{"formula": "Cu2V2O7(1-10) surface", "sg": "P-1, No. 2", "case": "terminated by Cu2O over 3 O", "xc": "DFT-r2SCAN", "tensile surface stress averaged over directions [N/m]": -0.7}
{"formula": "1T-HfS2", "sg": "P-3m1, No. 164", "case": "vanadium replacing Hf", "xc": "r2SCAN+rVV10 with HSE06 band edges", "transition level above valence band (+1/0) [eV]": 0.24, "transition level below conduction band (+1/0) [eV]": 1.62, "transition level above valence band (0/-1) [eV]": 0.74, "transition level below conduction band (0/-1) [eV]": 1.11, "transition level above valence band (-1/-2) [eV]": 1.62, "transition level below conduction band (-1/-2) [eV]": 0.24}
{"formula": "alpha-NdB3O6", "case": "F replacing O (F_O), site 8f at 0.2 0.41 0.5", "xc": "r2SCAN with HSE06 band edges", "remark": "4f levels left out", "transition level above valence band (+1/-1) [eV]": 4.99, "transition level below conduction band (+1/-1) [eV]": 2.39}
{"formula": "EuCd2P2", "sg": "P-3m1, No. 164", "xc": "DFT-r2SCAN", "computed band gap [eV]": 0.00, "experimental value": "band gap = 1.23 eV (4 K, infrared transmission edge)"}
{"formula": "cubic Sc2O3", "case": "vacancy–H complex (Vac_O–H_i)", "xc": "DFT-r2SCAN", "remark": "the atom fills the vacancy", "binding energy (positive if they attract) (v_O(+2) + H_i(-1) → v_O–H_i(+1)) [eV]": 2.83, "binding energy (positive if they attract) (v_O(+1) + H_i(-1) → v_O–H_i(0)) [eV]": 1.25}
{"formula": "anapaite (Ca2Fe(PO4)2·4H2O)", "case": "(001) slab, terminated by O over OH, from the bulk band edges", "xc": "DFT-HSE06", "electron affinity [eV]": 1.83}
{"formula": "UO2(OH)2(010) surface", "sg": "Cmce, No. 64", "case": "terminated by OH over O, from the bulk band edges", "xc": "DFT-HSE06", "electron affinity [eV]": 3.79}
{"formula": "FeSb2O6(100) surface", "sg": "P42/mnm, No. 136", "case": "terminated by 3 O over FeSb2", "xc": "DFT-r2SCAN", "tensile surface stress averaged over directions [N/m]": 1.1}
{"formula": "Nb3S4", "sg": "P63/m", "case": "neutral Nb vacancy, Nb-rich", "xc": "DFT-r2SCAN", "defect formation energy [eV]": 2.35}
{"formula": "Ga7AlP8", "sg": "F-43m, No. 216", "case": "interstitial Ga (Ga_i)", "xc": "r2SCAN with HSE06 band edges", "remark": "further charges may be stable", "unpaired electrons (charge +3)": 0.00, "unpaired electrons (charge +2)": 1, "unpaired electrons (charge +1)": 0.00}
{"formula": "BaGeF6", "sg": "R-3m", "case": "Y on Ba's site", "xc": "DFT-HSE06", "transition level above valence band (+1/-1) [eV]": 5.98, "transition level below conduction band (+1/-1) [eV]": 2.59}
{"formula": "Hg2GeSiP4", "sg": "I-4", "case": "neutral Si vacancy, Si-rich", "xc": "DFT-r2SCAN", "remark": "ends as P on Si's site beside a vacancy of P", "defect formation energy [eV]": 1.84}